Simulation summary

According to hybrid DFT (HSE06), InSb2Se3 in P-3m1, #164 has a calculated band gap with spin-orbit coupling of 0.05 eV. According to hybrid DFT (HSE06), IrLaOP in P4/nmm, #129 has a calculated band gap with spin-orbit coupling of 0.00 eV. At the DFT (r2SCAN) level, AsSb3Zr5 in P63/mcm, #193 shows a calculated band gap with spin-orbit coupling of 0.00 eV. At the r²SCAN+rVV10 level, Ba6I3Te2Tl in C2/m, #12 shows a calculated band gap with spin-orbit coupling of 0.00 eV. At the hybrid DFT (HSE06) level, GeSe6Sn5 in C2/m, #12 shows a calculated band gap with spin-orbit coupling of 0.14 eV. At the hybrid DFT (HSE06) level, sodium thallium indium bromide (NaTl4In3Br8) in R-3m, #166 shows a calculated band gap with spin-orbit coupling of 1.85 eV. At the r²SCAN+rVV10 level, NbTe2 (niobium(IV) telluride) in P-6m2, #187 shows a calculated band gap with spin-orbit coupling of 0.00 eV. Experimentally, NbTe2 (C2/m) has a band gap of 0 eV (a metal, no gap). According to DFT (r2SCAN), Hf3Pd2ZnAl3 intermetallic in P-62m, #189 has a calculated band gap with spin-orbit coupling of 0.00 eV.